At the r2SCAN level, orthorhombic Ti5CrMn6 [Immm, #71] (pressure: 5 GPa) shows a lattice parameter a of 4.121 Å, a lattice constant b of 5.824 Å, a c of 12.32 Å, a D_calc of 6.975 g/cm^3, an average nearest-neighbor distance ⟨dNN⟩ of 2.477 Å and a shortest Mn–X distance (X in the first shell) of 2.447 Å.
According to PBEsol, orthorhombic Mg2La3YO8 [Amm2, #38] has a lattice parameter a of 5.444 Å, a lattice constant b of 5.442 Å, a c of 12.24 Å, a D_calc of 6.250 g/cm^3 and an average nearest-neighbor distance ⟨dNN⟩ of 2.087 Å.
Experiment gives unstrained Ca2GeS4 (orthorhombic, Pnma) a density of 2.66 g/cm³ (calculated from X-ray cell). At the HSE06 level, monoclinic Ca2GeS4 [P21/m, #11] ([001] axis strained uniaxially by +1.2%) shows a lattice parameter a of 6.545 Å, a lattice constant b of 6.670 Å, a c of 7.831 Å, a D_calc of 2.865 g/cm^3, an average nearest-neighbor distance ⟨dNN⟩ of 2.381 Å and a shortest Ca–X distance (X in the first shell) of 2.826 Å.
When MgCu2O3 (Pmmn) is measured, a = 4, b = 9.35, c = 3.19 Å (diffraction, on the paper's own axes). According to r2SCAN, MgCu2O3 [Pmmn] has a lattice parameter a of 4.027 Å, a lattice constant b of 9.330 Å, a c of 3.163 Å, a D_calc of 5.573 g/cm^3, an average nearest-neighbor distance ⟨dNN⟩ of 1.935 Å and a shortest Cu–X distance (X in the first shell) of 1.904 Å.
At the PBEsol level, RbRhS2 [R-3m] shows a lattice parameter a of 3.697 Å, a c of 20.68 Å, a D_calc of 5.140 g/cm^3 and an average nearest-neighbor distance ⟨dNN⟩ of 2.592 Å.
At the r²SCAN+D3(BJ) level, In2STe2 [C2/m] shows a lattice parameter a of 15.44 Å, a lattice constant b of 4.321 Å, a c of 11.91 Å, a D_calc of 4.920 g/cm^3, an average nearest-neighbor distance ⟨dNN⟩ of 2.574 Å and an angle β between the conventional lattice vectors a and c of 118.6 °.
At the r²SCAN+rVV10 level, CSe2 [Pa-3] (at 2 GPa) shows a lattice parameter a of 6.714 Å, a D_calc of 3.730 g/cm^3, an average nearest-neighbor distance ⟨dNN⟩ of 1.689 Å, a shortest C–X distance (X in the first shell) of 1.689 Å, a largest C–ligand distance in the first coordination shell of 1.689 Å and a (V − V0)/V0 of -14.07 %.
At the r2SCAN level, rhombohedral Ga3Al5P7As [R3m, #160] shows a lattice parameter a of 3.882 Å, a c of 76.08 Å, a D_calc of 3.190 g/cm^3 and an average nearest-neighbor distance ⟨dNN⟩ of 2.370 Å.
According to PBE+U, hexagonal K3Ni2ZnF9 [P63/mmc, #194] has a lattice parameter a of 5.838 Å and a c of 14.44 Å.
At the r2SCAN level, trigonal VWCN [P3m1, #156] ([1-100] axis strained uniaxially by +0.8%) shows a lattice parameter a of 2.965 Å, a c of 10.26 Å, a D_calc of 11.13 g/cm^3, an average nearest-neighbor distance ⟨dNN⟩ of 2.089 Å, a shortest V–X distance (X in the first shell) of 2.017 Å and a largest V–ligand distance in the first coordination shell of 2.192 Å.
At the r2SCAN level, Ti2MoGa2 [P4/mbm] shows a lattice parameter a of 6.771 Å, a c of 3.418 Å, a D_calc of 7.017 g/cm^3 and an average nearest-neighbor distance ⟨dNN⟩ of 2.522 Å.
At the r2SCAN level, rhombohedral Mg3CdZn3O7 [R3m, #160] (-1.2% (0001) biaxial strain) shows a lattice parameter a of 3.221 Å, a c of 57.19 Å, a D_calc of 4.784 g/cm^3, an average nearest-neighbor distance ⟨dNN⟩ of 1.973 Å, a shortest O–X distance (X in the first shell) of 1.941 Å and a largest O–ligand distance in the first coordination shell of 2.204 Å.
In experiments on C4H4GaI3N2 (P-1), a = 7.149, b = 9.399, c = 9.517 Å (single crystal, 123 K, single-crystal X-ray diffraction, on the paper's own axes). According to r²SCAN+D3(BJ), triclinic C4H4GaI3N2 [P-1, #2] (+1.6% (001) biaxial strain) has a lattice parameter a of 7.311 Å, a lattice constant b of 9.514 Å, a c of 9.385 Å, a D_calc of 3.164 g/cm^3, an average nearest-neighbor distance ⟨dNN⟩ of 1.496 Å and a shortest H–X distance (X in the first shell) of 1.082 Å.
At the HSE06 level, rhombohedral Mg3Hg5S8 [R3m, #160] (pressure: 1 GPa) shows a lattice parameter a of 4.107 Å, a c of 79.93 Å, a D_calc of 5.684 g/cm^3, an average nearest-neighbor distance ⟨dNN⟩ of 2.488 Å, a shortest Hg–X distance (X in the first shell) of 2.535 Å and a largest Hg–ligand distance in the first coordination shell of 2.552 Å.
At the HSE06 level, trigonal AuAgCl6 [P312, #149] shows a lattice parameter a of 6.248 Å, a c of 5.897 Å, a D_calc of 4.310 g/cm^3, an average nearest-neighbor distance ⟨dNN⟩ of 2.386 Å, a shortest Ag–X distance (X in the first shell) of 2.728 Å and a largest Ag–ligand distance in the first coordination shell of 2.728 Å.
According to r2SCAN, cubic Sn3As4 [P-43m, #215] (pressure: 2 GPa) has a lattice parameter a of 5.733 Å, a D_calc of 5.781 g/cm^3 and an average nearest-neighbor distance ⟨dNN⟩ of 2.630 Å.
At the r²SCAN+D3(BJ) level, TiZrV2Se8 [P2/m] (at 1 GPa) shows a lattice parameter a of 6.068 Å, a lattice constant b of 3.585 Å, a c of 11.79 Å, a D_calc of 5.650 g/cm^3, an average nearest-neighbor distance ⟨dNN⟩ of 2.527 Å and a Ti-site bond length averaged over the 6 nearest neighbours of 2.551 Å.
According to r2SCAN, tetragonal Rh8Au [I4/mmm, #139] (-1% (001) biaxial strain) has a lattice parameter a of 8.078 Å, a c of 3.872 Å, a D_calc of 13.41 g/cm^3, an average nearest-neighbor distance ⟨dNN⟩ of 2.637 Å, a shortest Au–X distance (X in the first shell) of 2.730 Å and a largest Au–ligand distance in the first coordination shell of 2.758 Å.
At the r2SCAN level, monoclinic NiAgCu6 [P2/m, #10] (pressure: 7.5 GPa) shows a lattice parameter a of 4.359 Å, a lattice constant b of 2.576 Å, a c of 8.402 Å, a D_calc of 9.829 g/cm^3, an average nearest-neighbor distance ⟨dNN⟩ of 2.471 Å and a shortest Cu–X distance (X in the first shell) of 2.427 Å.
At the r²SCAN+D3(BJ) level, MnFeSe2 [P-4m2] shows a lattice parameter a of 3.550 Å, a c of 5.856 Å, a D_calc of 6.045 g/cm^3, an average nearest-neighbor distance ⟨dNN⟩ of 2.397 Å, a shortest Mn–X distance (X in the first shell) of 2.397 Å and a largest Mn–ligand distance in the first coordination shell of 2.511 Å.
According to r2SCAN, orthorhombic Cu3In2Bi [Amm2, #38] (pressure: 10 GPa) has a lattice parameter a of 4.088 Å, a lattice constant b of 4.098 Å, a c of 12.44 Å, a D_calc of 10.03 g/cm^3, an average nearest-neighbor distance ⟨dNN⟩ of 2.607 Å and a shortest Bi–X distance (X in the first shell) of 2.784 Å.
Experimentally, Ba2CaCu2Tl2O8 (2212, I4/mmm) at ambient pressure has a density of 7.46 g/cm³ (theoretical density of ideal crystal). Experimentally, Ba2CaCu2Tl2O8 (Tl-2212, I4/mmm) at ambient pressure has a = 3.855, c = 29.31 Å (polycrystal, powder X-ray diffraction). At the r2SCAN level, Tl-2212 (Ba2CaCu2Tl2O8) (pressure: 12 GPa) shows a lattice parameter a of 3.740 Å, a c of 28.74 Å, a D_calc of 8.087 g/cm^3, an average nearest-neighbor distance ⟨dNN⟩ of 2.073 Å, a shortest Ca–X distance (X in the first shell) of 2.397 Å and a largest Ca–ligand distance in the first coordination shell of 2.397 Å.
At the PBEsol level, monoclinic La4Rh2Cu3Au [Cm, #8] (+2% (001) biaxial strain) shows a lattice parameter a of 10.43 Å, a lattice constant b of 4.097 Å, a c of 11.10 Å, a D_calc of 8.629 g/cm^3, an average nearest-neighbor distance ⟨dNN⟩ of 2.706 Å and a shortest La–X distance (X in the first shell) of 2.861 Å.
At the r2SCAN level, monoclinic ZnCdHg3S2Te3 [Pm, #6] (+1% (001) biaxial strain) shows a lattice parameter a of 7.700 Å, a lattice constant b of 4.429 Å, a c of 18.02 Å, a D_calc of 6.703 g/cm^3, an average nearest-neighbor distance ⟨dNN⟩ of 2.621 Å and a shortest S–X distance (X in the first shell) of 2.321 Å.
At the r2SCAN level, Ba4PbSeI2 [P2/m] shows a lattice parameter a of 8.521 Å, a lattice constant b of 5.005 Å, a c of 8.838 Å, a D_calc of 5.085 g/cm^3, an average nearest-neighbor distance ⟨dNN⟩ of 3.449 Å and an angle β between the conventional lattice vectors a and c of 109.3 °.
According to PBEsol, tetragonal Na2LiSbSe4 [I-4, #82] has a lattice parameter a of 7.301 Å, a D_calc of 3.828 g/cm^3 and an average nearest-neighbor distance ⟨dNN⟩ of 2.650 Å.
According to PBEsol, orthorhombic LuScNi2Ga4 [Amm2, #38] has a lattice parameter a of 6.437 Å, a lattice constant b of 4.022 Å, a c of 9.579 Å, a D_calc of 8.252 g/cm^3 and an average nearest-neighbor distance ⟨dNN⟩ of 2.502 Å.
At the r2SCAN level, tetragonal dihafnium nitride [I41/amd, #141] ([110] axis strained uniaxially by +1.6%) shows a lattice parameter a of 4.466 Å, a c of 9.339 Å, a D_calc of 13.23 g/cm^3, an average nearest-neighbor distance ⟨dNN⟩ of 2.205 Å, a shortest Hf–X distance (X in the first shell) of 2.205 Å and a largest Hf–ligand distance in the first coordination shell of 2.237 Å.
In the lab, LiF2H (R-3m) shows a = 3.003, c = 13.186 Å (CsCl2I type) and a density of 2.22 g/cm³. At the PBEsol level, rhombohedral LiF2H [R-3m, #166] shows a lattice parameter a of 2.975 Å, a c of 13.15 Å, a D_calc of 2.269 g/cm^3 and an average nearest-neighbor distance ⟨dNN⟩ of 1.361 Å.
At the r2SCAN level, SnSiO4 [P312] (+3% biaxial strain in the (0001) plane) shows a lattice parameter a of 5.458 Å, a c of 18.84 Å, a D_calc of 2.880 g/cm^3, an average nearest-neighbor distance ⟨dNN⟩ of 1.764 Å, a shortest Si–X distance (X in the first shell) of 1.603 Å and a largest Si–ligand distance in the first coordination shell of 1.647 Å.
At the r2SCAN level, SrCaIrGaO6 [Cm] (+1% uniaxial strain along [001]) shows a lattice parameter a of 9.493 Å, a lattice constant b of 5.458 Å, a c of 5.604 Å, a D_calc of 6.862 g/cm^3, an average nearest-neighbor distance ⟨dNN⟩ of 2.057 Å and a shortest Sr–X distance (X in the first shell) of 2.441 Å.
According to HSE06, rhombohedral MgZn6S7 [R3m, #160] has a lattice parameter a of 3.847 Å, a c of 66.16 Å, a D_calc of 3.766 g/cm^3 and an average nearest-neighbor distance ⟨dNN⟩ of 2.351 Å.